Simulation summary

Crystal & Space group & System & Functional & Remark & Result & lab value \\
\hline
GeSc4Se7 & P-3m1 & +0.75% uniaxial strain along [11-20] & vdW-DF-C09 & - & computed smallest valence-to-conduction band gap at the same k-point 1.448 eV & - \\
ordered Zn$_{0.5}$Hg$_{0.5}$Te & P2$_1$/m & - & B3LYP & - & computed smallest valence-to-conduction band gap at the same k-point 1.571 eV & - \\
In3AsS3 & Cm & - & HSE & - & computed smallest valence-to-conduction band gap at the same k-point 1.331 eV & - \\
elpasolite Cs$_2$NaYBr$_6$ & - & biaxial ε$_∥$ = +1.6%, (001) plane & PBE0@PBE & - & computed smallest valence-to-conduction band gap at the same k-point 6.420 eV & - \\
Pb$_3$ZnSSe$_3$ & Amm2 & 1 GPa & HSE & - & computed smallest valence-to-conduction band gap at the same k-point 0.823 eV & - \\
Ga$_5$N$_2$P$_2$As & Imm2 & - & evGW@r2SCAN & - & computed smallest valence-to-conduction band gap at the same k-point 1.586 eV & - \\
germanium oxide & P2$_1$/c & - & DSH & - & computed smallest valence-to-conduction band gap at the same k-point 8.215 eV & GeO2 (rutile, P42/mnm): band gap 4.68 eV (10 K, optical absorption) \\
Na$_5$HF$_4$ & C2/m & biaxial ε$_∥$ = +1%, (010) plane & DFT-LDA & - & computed smallest valence-to-conduction band gap at the same k-point 4.843 eV & - \\
thortveitite-type indium pyrosilicate & - & uniaxial strain ∥ [001]: +1.6%, transverse dimensions constant & HSE & - & computed smallest valence-to-conduction band gap at the same k-point 4.700 eV; total energy per atom referenced to zero strain 2.048 meV/atom; σ (uniaxial, tension positive) 3.855 GPa & - \\
ordered CdS$_{0.75}$Se$_{0.25}$ & Pm & +3% shear, axes [100] and [001] & r²SCAN & - & computed smallest valence-to-conduction band gap at the same k-point 1.374 eV & - \\
C$_3$H$_3$IO$_2$ & Cmce & 1 GPa & rVV10 & - & computed smallest valence-to-conduction band gap at the same k-point 2.336 eV & - \\
silver dithionate & P2$_1$/m & - & HSE & - & computed smallest valence-to-conduction band gap at the same k-point 2.761 eV; harmonic average of the effective mass of holes over crystal directions 1.283 m0 & - \\
HgMg$_3$S$_3$Te & P3m1 & - & ωB97X & - & computed smallest valence-to-conduction band gap at the same k-point 5.124 eV & - \\
KNbO3 & Amm2 & +4.5% shear strain between [001] and [100] & DFT-LDA & doubtful: the cells may differ in a second way, such as a distortion that only some of them made, so their differences needn't come from the stated change & computed smallest valence-to-conduction band gap at the same k-point 3.144 eV & - \\
hafnium germanate & P2$_1$/c & - & HSEsol & - & computed smallest valence-to-conduction band gap at the same k-point 4.350 eV & - \\
C$_5$H$_{10}$N$_2$O$_2$ & C2/c & - & HSE06+D3 & - & computed smallest valence-to-conduction band gap at the same k-point 6.894 eV & - \\